With r2SCAN+SOC, we obtain for CuPtBa₂ (#160) a volume of 36.9 Å3/atom.
Calculations on SnBrI (Pnma) (+1.5% biaxial strain in the (001) plane) with r2SCAN+rVV10 yield a volume of 34.8 Å3/atom.
With DFT (PBEsol), we obtain for SrCu2O2 (I41/amd) (+1% biaxial strain in the (100) plane) a volume of 14.5 Å3/atom.
Calculations on Ni₄RuCo₃Si₄ (#2) (+2% isotropic strain within the (100) plane) with MACE-MPA-0 (machine-learned potential) yield a volume of 11.5 Å3/atom.
Calculations on Co₃Si (#194) (+1% [0001] uniaxial strain) with r2SCAN meta-GGA yield a volume of 10.2 Å3/atom.
With rigid-ion Morse (force field), we obtain for scandium oxide (Sc₂O₃) (#61) a volume of 11.6 Å3/atom. In experiments on Sc2O3 (Ia-3), the volume is 11.96 Å³/atom (diffraction).
Calculations on AlPt₂Pd₂ (#139) (+2% [100] uniaxial strain) with DFT (PBEsol) yield a volume of 14.5 Å3/atom.
Calculations on C₆H₅ClN₂ (#2) with HSE06+D3 yield a volume of 11.7 Å3/atom. In experiments on C6H5ClN2 (P-1), the volume is 12.61 Å³/atom (123 K, diffraction).